DFT results

formula; space group; case; method; remark; result; measured
corundum-type In2O3; R-3c; (0001) surface, 4.8 Å film; DFT-HSE06; -; calculated band gap E_g 2.6 eV; bulk In2O3 (corundum (α), R-3c): optical gap = 3.7 eV
Al4P3Sb; P1; -; PBE0; -; "calculated largest spacing between adjacent energy levels near the Fermi level 2.065 eV; calculated energy separation between the highest filled and lowest empty states 2.065 eV"; -
Rb2Pd3Se4; Fddd; -; DFT-r2SCAN; -; volume per atom 27 Å³/atom; -
stannite copper manganese tin sulfide; No. 121; -; DFT-PBE; -; "length of lattice vector a 5.513 angstrom; cell parameter along the c axis 10.89 angstrom"; a = 5.518, c = 10.807 Å (polycrystal)
magnesium germanium nitride; No. 166; (10-10)-oriented surface, 3.4 Å thin film; PBE+D3; -; work function 5.5 eV; -
Mg₃ZnS₄ (magnesium zinc sulfide); No. 166; -; PBEsol+D3; doubtful: it includes the strain energy of another functional's geometry; enthalpy of formation -1.4 eV/atom; -
orthorhombic cobalt ditelluride; No. 58; Ni substitutional on Co, with 12.5% nickel; DFT-PBE; doubtful; total magnetization of the cell 0.014 μB; -
WMo₂ReSe₈ (tungsten molybdenum rhenium selenide); No. 25; -; PBE+D3(BJ); -; "length of lattice vector a 3.256 angstrom; b-axis length 12.76 angstrom; cell parameter along the c axis 5.677 angstrom; theoretical density 8.401 g/cc; average distance from each atom to its closest neighbor 2.522 angstrom; average nearest-neighbor distance around Mo (CN = 6) 2.538 angstrom"; -
SrNi₂As₂ (strontium nickel arsenide); No. 139; -; DFT-PBEsol; -; enthalpy of formation -0.7 eV/atom; -
zinc-blende CdSe; F-43m; Zn substituting for Cd, 1 in 16; DFT-PBEsol; -; "length of lattice vector a 6.045 angstrom; mean dopant-site bond length (CN = 4) 2.462 angstrom; ΔV_atom/V_atom -1.382 %"; -
TiNbSi2; Immm; -; DFT-PBE; -; volume per atom 15 Å³/atom; -
RuC₂ (ruthenium carbide); No. 59; -; PET-MAD-S 1.6 (machine-learned potential); without LO-TO splitting; highest-frequency Γ mode without LO–TO splitting 1410 cm⁻¹; -